## SnPbSe₂ (R3̄m, rhombohedral)
DFT (r2SCAN) results
remark: doubtful: it includes the strain energy of another functional's geometry
formation energy per atom: -0.6 eV atom⁻¹

## chalcopyrite silver indium selenide (I4̄2d, tetragonal)
r2SCAN+rVV10 results
V/N: 28 Å³ per atom
observed: volume 27.27 Å³/atom (diffraction)

## Rb₂Cs₂Cl₃Br (Pmm2, orthorhombic), Liᵢ×, under +0.8% of biaxial strain in the (100) plane ({110} on the underlying tetragonal axes), 32-atom cell, from the pure elements
DFT (PBEsol) results
remark: doubtful: it includes the strain energy of another functional's geometry
defect formation enthalpy ΔHf: 1.5 eV

## ScSbSe₂Te (R3m, rhombohedral)
PBE+D3(BJ) results
Hill-averaged shear modulus GH: 26.47 GPa
E_Hill: 65.30 GPa
elastic stiffness coefficient c11: 85.80 GPa
elastic stiffness coefficient c12: 24.16 GPa
elastic stiffness coefficient c13: 22.93 GPa

## Cd₃SSe₂ (P3̄m1, trigonal)
optB88-vdW results
remark: doubtful: it includes the strain energy of another functional's geometry
formation energy per atom: -0.6 eV atom⁻¹

## GaInO₃ (R32, rhombohedral)
HSE06@PBE results
computed maximum gap around the Fermi energy: 3.273 eV
computed HOMO-LUMO gap: 3.273 eV
observed: GaInO3 (β-Ga2O3 type, C2/m): band gap 3.3 eV (approximate)

## BiSbTe₃ (R3̄m, rhombohedral)
SevenNet-0+D3(BJ) (machine-learned potential) results
V/N: 32 Å³ per atom

## Zn₅S₂Se₂Te (I4̄m2, tetragonal)
PET-OMat-S (machine-learned potential) results
compression modulus: 57 GPa

## CuCa₂O₂Br₂ (I4/mmm, tetragonal), sheet, 3 layers
RPBE results
work function φ: 5.4 eV

## NiCoGeSi (P2₁/m, monoclinic)
RPBE results
density of electronic states g(E) within roughly 0.2 eV on either side of the Fermi level: 0.382 states/eV per atom

## InAl₃AsSb₃ (Pm, monoclinic)
DFT (PBEsol) results
density: 4.587 g/cm^3
⟨dNN⟩: 2.593 Å
unit-cell parameter a: 7.493 Å
b-axis lattice constant: 4.332 Å
unit-cell edge length c: 7.516 Å
angle between the a and c axes of the conventional cell: 109.3 °

## alpha-silver gallium oxide (R3̄m, rhombohedral), N(O), 1 in 14
DFT (PBEsol) results
remark: doubtful: the moment doesn't fit the electron count, so bands are partly filled on this k-mesh
total spin moment per cell: 0.775 Bohr magnetons
largest atomic spin magnetic moment: 0.112 Bohr magnetons

## CuPt-ordered In2PAs (R3m), neutral As-on-P antisite, 28-atom cell
DFT (r2SCAN) results
computed maximum gap around the Fermi energy: 0.466 eV
computed HOMO-LUMO gap: 0.466 eV

## (100)-oriented RhLaSi₃ surface (I4mm, tetragonal), 8.5 Å film
rev-vdW-DF2 results
remark: doubtful: the k-mesh, or the interpolation on it, may be too coarse
density of electronic states g(E) within roughly 0.2 eV on either side of the Fermi level: 0.452 states/eV per atom

## PtSnS₂Te₂ (Cm, monoclinic), V(Pt)×, 24-atom cell
revTPSS results
remark: doubtful
total spin moment per cell: 0.219 Bohr magnetons
largest atomic spin magnetic moment: 0.058 Bohr magnetons

## MoWTe₄ (P6̄m2, hexagonal), Sb(Te) (next to 3 W), 1 in 16
r2SCAN+rVV10 results
computed maximum gap around the Fermi energy: 0.686 eV
computed HOMO-LUMO gap: 0.000 eV